tetragonal YAg6Ge2 (P4/mmm, tetragonal) was studied in r2SCAN meta-GGA, where its volume-normalised absorption cross-section of a small spherical particle in water over 400–700 nm equals 25 μm²/μm³ and its volume-normalised absorption cross-section of a small spherical particle in water over 700–1350 nm equals 4.5 μm²/μm³. orthorhombic C3H10Cl2N2Pd (Pbcm, orthorhombic) was studied in r²SCAN+rVV10, where its 2p orbital population per C atom (occupied states) equals 2.9, its occupied C 2p band centre relative to the VBM equals -5.68 eV, its 3p orbital population per Cl atom (occupied states) equals 5.5 and its occupied Cl 3p band centre relative to the VBM equals -2.70 eV. hexagonal Sc2AuC (P63/mmc, hexagonal) was studied in r2SCAN meta-GGA, where its logarithmic volume derivative of the magnetic moment equals 3.64 and its bulk modulus of elasticity equals 111 GPa. Within r²SCAN+rVV10, monoclinic CsRb2AlS3 (C2/m, monoclinic) is found to have a volume of 31 Å3/atom. Within r2SCAN meta-GGA, monoclinic HfZr2Pd4As4 (Pm, monoclinic) is found to have a formation energy from the elements of -0.9 eV atom⁻¹. Within r2SCAN meta-GGA, TlErF4 (Cmcm) is found to have a 2p orbital population per F atom (occupied states) of 5.6 and an occupied F 2p band centre relative to the VBM of -2.65 eV. triclinic C13H13NOSe (P-1, triclinic) was studied in r²SCAN+rVV10, where its hole effective mass along the a axis equals 2.6 m₀ and its hole effective mass m_h* at 22° to the [011] axis equals 31 m₀. Within r2SCAN meta-GGA, BaInSn (P63/mmc) is found to have a bulk modulus of 34 GPa. pyrochlore Sm2Sn2O7 was studied in r2SCAN meta-GGA (remark: 4f levels left out), where its band gap pressure coefficient equals 42.7 meV/GPa, its theoretical ∂E_g/∂(ln V) equals -7.89 eV, its theoretical direct band gap deformation potential ∂E_g,dir/∂ln V equals -7.89 eV and its bulk modulus of elasticity equals 185 GPa. In experiments on it, the bulk modulus is 193.8 GPa (powder, ultrasonic resonance). Within r2SCAN meta-GGA, MgPd2Ag (P4/mmm) is found to have an Im ε_inter at ħω = 0.5 eV of 21, an Im ε_inter at ħω = 0.75 eV of 11, an Im ε_inter at ħω = 1 eV of 10, an Im ε_inter at ħω = 1.25 eV of 10, an Im ε_inter at ħω = 1.5 eV of 15 and an Im ε_inter at ħω = 2 eV of 18. triclinic Y3(BO3)S3 (P-1, triclinic) was studied in r2SCAN meta-GGA, where its 4d orbital population per Y atom (occupied states) equals 1.5, its occupied Y 4d band centre relative to the VBM equals -3.62 eV, its 2p orbital population per B atom (occupied states) equals 1.0, its occupied B 2p band centre relative to the VBM equals -6.31 eV, its 2p orbital population per O atom (occupied states) equals 4.9 and its occupied O 2p band centre relative to the VBM equals -4.59 eV. ScZrZn17 (R3m) was studied in r2SCAN meta-GGA, where its V_zz at the Sc nucleus equals 0.32 ×10²¹ V/m², its Sc quadrupolar asymmetry parameter η_Q equals 0.00, its magnitude of the Sc quadrupole coupling constant equals 1.71 MHz, its Sc NQR frequency ν_NQR (highest line) equals 0.366 MHz, its V_zz at the Zr nucleus equals 0.56 ×10²¹ V/m² and its Zr quadrupolar asymmetry parameter η_Q equals 0.00. Fr4KF5 (I4/m) was studied in r²SCAN shifted to the HSE06 gap, where its n_∞ equals 1.56, its electronic contribution to the dielectric constant equals 2.45, its real part of the complex refractive index at 589 nm equals 1.58, its birefringence in the long-wavelength limit equals 0.000, its birefringence value (Δn) at λ = 589 nm equals 0.000 and its Abbe value equals 70. Within r2SCAN meta-GGA, rhombohedral SrScIn4O8 (R3m, rhombohedral) is found to have an Im ε_inter at ħω = 3 eV of 0.89 and an Im ε_inter at ħω = 5 eV of 2.7. orthorhombic Sc5MgCu6 (Immm, orthorhombic) was studied in r2SCAN meta-GGA (remark: metallic, and in good metals electrons carry most of the heat), where its bulk-to-shear modulus ratio equals 2.18, its longitudinal wave velocity equals 5.26 km s⁻¹, its transverse wave speed c_T equals 2.80 km s⁻¹, its average speed of sound equals 3.13 km s⁻¹, its Θ_D equals 365 K and its κ_L,min equals 0.92 W m-1 K-1. Within r²SCAN+rVV10 shifted to the HSE06 gap, Tl3LaTm2Te6 (C2/m) (remark: 4f levels left out) is found to have a theoretical absorption onset relative to the band gap of 1.25 eV, a lowest photon energy with direct absorption coefficient α_dir ≥ 10 μm⁻¹ of 2.86 eV, a direct absorption coefficient at 589 nm of 0.062 per μm and a limiting efficiency of a 0.5-micrometre-thick solar cell based on the direct absorption spectrum of 6.3 %.